{"compound": "CuSnBiTe3(110) slab", "space_group": "P2_1/m", "system": "7.7 Å thin film", "method": "BEEF-vdW", "EA [eV]": 4.1}
{"compound": "Ru3Ir", "space_group": "P-6m2", "method": "r²SCAN", "average volume per atom [Å3/atom]": 14}
{"compound": "Mg4NiCu2", "space_group": "R-3m", "system": "(0001) surface, 7.0 Å film", "method": "r²SCAN", "average nearest-neighbor distance [Å]": 2.572, "slab thickness d between the centres of the outermost atoms [Å]": 5.217, "minimum interatomic distance [Å]": 2.544}
{"compound": "SnZnSSe", "system": "2D sheet", "method": "HSE06", "remark": "doubtful", "EA [eV]": 3.7}
{"compound": "SrAuP", "space_group": "P-6m2", "method": "PBEsol", "heat of formation [eV atom⁻¹]": -0.9}
{"compound": "CaZr2Pd9", "space_group": "P4/mmm", "method": "r²SCAN", "length of lattice vector a [Å]": 4.018, "lattice parameter c [Å]": 12.15}
{"compound": "AuSn4(110) slab", "space_group": "I4_1/a", "system": "8.8 Å thin film", "method": "r²SCAN", "average nearest-neighbor distance [Å]": 2.813, "slab thickness d between the centres of the outermost atoms [Å]": 7.043, "minimum interatomic distance [Å]": 2.750}
{"compound": "La6ZnBi2(10-10) slab", "space_group": "P-62m", "system": "15.0 Å thin film", "method": "PET-OMat-S (machine-learned potential)", "surface energy per unit area [J/m2]": 0.6}
{"compound": "SnSi", "space_group": "P2_1", "method": "BEEF-vdW", "median optical transition energy [eV]": 2.124}
{"compound": "MoSi2-type Au2Al", "space_group": "I4/mmm", "system": "Cd substituting for Al, 1 in 16", "method": "HSE06", "electronic density of states near the Fermi level (within about 0.4 eV) [states/eV per atom]": 0.218}
{"compound": "Cu4Hg2Sn2SeSTe6", "space_group": "Cm", "method": "PBEsol", "heat of formation [eV atom⁻¹]": -0.2}
{"compound": "YMnRuC2", "space_group": "I-4m2", "system": "neutral point defect Vac_Y, pure-element reservoirs, 25-atom supercell", "method": "PBEsol", "E_form [eV]": 3.5}
{"compound": "TiPdIn(10-10) slab", "space_group": "P-62m", "system": "4.4 Å thin film", "method": "r²SCAN", "remark": "doubtful", "surface energy per unit area [J/m2]": 1.4}
{"compound": "Ni3Ti-type ZrPd3", "experiment": "formation enthalpy = -337.6 kJ/mol, or -0.8747 eV/atom (powder, direct synthesis calorimetry)", "method": "HSE06", "heat of formation [eV atom⁻¹]": -1.0}
{"compound": "In5Al2As7", "space_group": "P1", "system": "point defect Fe_Al (site 2 of 2), 1 in every 4 substituted", "method": "r²SCAN+rVV10", "total magnetic moment per cell [Bohr magnetons]": 5, "highest spin moment of any atom [Bohr magnetons]": 3.629}
{"compound": "Fe3Pt2Ni7", "space_group": "P4/mmm", "method": "r²SCAN", "length of lattice vector a [Å]": 3.625, "lattice parameter c [Å]": 10.78}
{"compound": "ZrRuAl", "space_group": "P31m", "system": "point defect Zn_Al, 1 in every 9 substituted", "method": "optB88-vdW", "remark": "doubtful: it includes the strain energy of another functional's geometry", "substitution energy E_sub [eV]": 0.7}
{"compound": "ilmenite CdSnO₃", "system": "Er at the Sn position, 1 in 8", "method": "r²SCAN", "total magnetic moment per cell [Bohr magnetons]": 4, "highest spin moment of any atom [Bohr magnetons]": 3.268}
{"compound": "Ca2LaIr", "space_group": "Pnma", "system": "(100) surface, 7.5 Å film", "method": "PBEsol", "electronic density of states near the Fermi level (within about 0.2 eV) [states/eV per atom]": 0.927}
{"compound": "Sr6RhPt", "space_group": "P-31c", "system": "Al substituting for Pt, 1 in 4", "method": "HSE06", "electronic density of states near the Fermi level (within about 0.4 eV) [states/eV per atom]": 0.586}
{"compound": "Ga4Al4Se7S", "space_group": "P3m1", "system": "neutral point defect Vac_Ga (site 4 of 4), pure-element reservoirs, 48-atom supercell", "method": "HSE06+D3(BJ)", "remark": "doubtful: it includes the strain energy of another functional's geometry", "E_form [eV]": 2.4}
{"compound": "YRhPt", "space_group": "Imma", "system": "neutral Y vacancy, 36-atom cell, from the pure elements", "method": "BEEF-vdW", "remark": "doubtful: it includes the strain energy of another functional's geometry", "E_form [eV]": 2.1}
{"compound": "RbCrVCl6", "system": "(11-20) slab, ~9 Å thick, outermost Cl replaced by F", "method": "HSE06", "highest spin moment of any atom [Bohr magnetons]": 3.091}
{"compound": "GaAl4N5", "space_group": "Cm", "system": "neutral point defect F_i, pure-element reservoirs, 50-atom supercell", "method": "PBEsol", "E_form [eV]": 1.1}